Compound & Symmetry & System & measured & Theory & Remark & Result \\
\hline
Cs$_{2}$LiAgBr$_{4}$ (cesium lithium silver bromide) & P4mm, No. 99 & - & - & HSE & - & onset energy of strong light absorption (abs. coeff. 10/μm) 5.206 eV; spectral reflectance at 589 nm 7.402 %; n(589 nm) 1.748; optical extinction coefficient at a wavelength of 589 nm 0.000; n(193 nm) 2.176; optical extinction coefficient at a wavelength of 193 nm 0.329 \\
YSeF(10$\bar{1}$0) & P6$_{3}$/mmc, No. 194 & 10.5 Å film & - & HSE & - & E$_{surf}$ 0.9 J/m^2 \\
In7AlP6As2 & R3m & neutral P vacancy (site 6 of 6), 48-atom cell, from the pure elements & - & r2SCAN+rVV10 & doubtful: it includes the strain energy of another functional's geometry & defect formation energy 2.8 eV \\
ZrWMoN$_{2}$ (zirconium tungsten molybdenum nitride) & Cc, No. 9 & - & - & r²SCAN & - & V/N 12 Å^3/atom \\
double perovskite YBa$_{2}$SbO$_{6}$ & - & - & a = 8.403 Å & HSE & - & cell length a 8.414 angstrom \\
W2SSeTe2 & P3m1 & neutral selenium vacancy, simulation box of 24 atoms & - & HLE16 & - & computed electronic gap between occupied and empty levels 0.000 eV \\
SrNi$_{2}$P$_{2}$ (strontium nickel phosphide) & I4/mmm, No. 139 & - & SrNi2P2 (Immm): Debye temperature = 348 K (calorimetric, specific heat) & MACE-MPA-0 (machine-learned potential) & - & C$_{44}$ 27.62 GPa; polycrystalline Poisson's ratio ν (Hill average) 0.283; longitudinal sound speed in the polycrystalline material 4.134 km s⁻¹; transverse sound velocity v$_{t}$ of the polycrystalline aggregate 2.275 km s⁻¹; elastic Debye temperature θ$_{D}$ 293.0 K \\
CrAlF6 & R-3 & (11-20) surface, 7.4 Å film & - & r²SCAN & - & total magnetic moment per atom 0.4 Bohr magnetons per atom \\
Ti-Ru-Ni-Al compound Ti$_{4}$Ru$_{2}$NiAl$_{9}$ & P4mm, No. 99 & - & - & HSE & - & near-Fermi-level density of states (DOS, window half-width ≈ 0.4 eV) 0.486 states/eV per atom \\
Nb-W compound NbW & Fd$\bar{3}$m, No. 227 & (111) facet, 7.4 Å film & - & HISS & doubtful: it includes the strain energy of another functional's geometry & E$_{surf}$ 3.5 J/m^2 \\
Mg-Ir-Zn compound MgIrZn$_{2}$ & I$\bar{4}$m2, No. 119 & (100) facet, 3.8 Å film & - & TM & doubtful: it includes the strain energy of another functional's geometry & E$_{surf}$ 1.4 J/m^2 \\
ZnSc$_{2}$O$_{4}$ spinel & - & - & - & mTASK & - & computed largest gap near E$_{F}$ 4.765 eV; computed electronic gap between occupied and empty levels 4.765 eV \\
Cu$_{2}$Sr$_{2}$SSeF$_{2}$ & P4mm, No. 99 & Cu-site Zn ($\mathrm{Zn_{Cu}}$), 1 in 8 & - & GGA-PBEsol & - & substitutional energy 1.2 eV \\
Hg$_{3}$S$_{2}$Se(11$\bar{2}$0) & P3m1, No. 156 & 8.4 Å film & - & HSE & doubtful: the cells may differ in a second way, such as a distortion that only some of them made, so their differences needn't come from the stated change & VBM depth below vacuum 6.0 eV \\
Pb$_{7}$SSe$_{2}$Te$_{4}$ & P1, No. 1 & Te-site Cl ($\mathrm{Cl_{Te}}$) (site 4 of 4), 1 in 8 & - & GGA-PBEsol & - & substitutional energy -0.6 eV \\
TiCoGe (titanium cobalt germanide) & Pnma, No. 62 & (100) facet, 12.3 Å film & - & LDA & doubtful: it includes the strain energy of another functional's geometry & E$_{surf}$ 2.4 J/m^2 \\
U-Hg compound UHg$_{2}$ & P6/mmm, No. 191 & (10$\bar{1}$1) facet, 9.8 Å film & - & GGA-PBEsol & - & near-Fermi-level density of states (DOS, window half-width ≈ 0.2 eV) 1.983 states/eV per atom; near-E$_{F}$ spin polarization 43.65 %; largest single-site spin moment (m$_{max}$) 1.280 μB \\
WTaS$_{3}$Te & Cm, No. 8 & - & - & r2SCAN+D3(BJ) & - & computed electronic band gap 0.0 eV \\
Zr$_{6}$RuTe$_{2}$ (zirconium ruthenium telluride) & P31m, No. 157 & Te-site I ($\mathrm{I_{Te}}$), 1 in 6 & - & r2SCAN+SOC & - & near-Fermi-level density of states (DOS, window half-width ≈ 0.4 eV) 0.733 states/eV per atom \\
MgLa$_{2}$Cu$_{4}$Si$_{3}$ (magnesium lanthanum copper silicide) & P$\bar{4}$m2, No. 115 & - & - & HISS & - & near-Fermi-level density of states (DOS, window half-width ≈ 0.4 eV) 0.327 states/eV per atom \\
HgCd$_{3}$S$_{3}$Se & Cm, No. 8 & Hg-site Au ($\mathrm{Au_{Hg}}$), 1 in 4 & - & EV93 & doubtful: the moment doesn't fit the electron count, so bands are partly filled on this k-mesh & net magnetic moment of the simulation cell (spin only) 0.717 μB; largest single-site spin moment (m$_{max}$) 0.179 μB \\
Hf-Ta-Ni compound HfTaNi$_{6}$ & P$\bar{6}$m2, No. 187 & Ni-site Al ($\mathrm{Al_{Ni}}$) (site 1 of 2), 1 in 18 & - & r²SCAN & - & substitutional energy 0.3 eV \\
Cu$_{3}$CaSi$_{3}$GeO$_{12}$ & R$\bar{3}$, No. 148 & - & - & r2SCAN+rVV10 & - & E$_{form}$ -2.2 eV per atom \\
BaCaCdAs$_{2}$ (barium calcium cadmium arsenide) & Cmc2$_{1}$, No. 36 & (100) facet, 8.8 Å film & - & HSE & - & E$_{surf}$ 0.8 J/m^2 \\